DFT results

compound  space group  functional  V/N [Å³/atom]  experiment
Ba4ZrTi3O12  P4mm  r2SCAN  13.5  -
AlRaSiH  P3m1  r²SCANh  22.5  -
NbLi₃O₄  P3₁21  r2SCAN  9.2  NbLi3O4 (C2/m): volume 9.48 Å³/atom (300 K, diffraction)
TlTaSBr4  C2  vdW-DF-cx  29.1  -
Ni₂FeCr  Pmma  r2SCAN  11.5  -
Ni₄LaSi  Cmmm  PBE  14.5  -
Al₃Ag₂PdY₃  P-62m  r2SCAN  20.9  -
CrMn₂O₆  P4₂/mnm  PBE  9.4  -
NiCuSi  P-62m  r2SCAN  11.8  -
CrBa₄O₅  Cmcm  r²SCAN+U+rVV10  19.3  -
Ir₆GdB₃  Pm  r2SCAN  13.5  -
Ba3Cu2Cd2Sb4  P-3m1  r²SCAN+rVV10  30.2  -
BiSeBr  Pnma  HSE06+D3  28.0  -
ReVF₆  P4/mmm  r²SCAN+U  15.9  -
BaPb2(PF6)F5  P-1  r²SCAN+rVV10  14.0  -
Ta₂LuRbO₇  R3  r2SCAN  20.1  -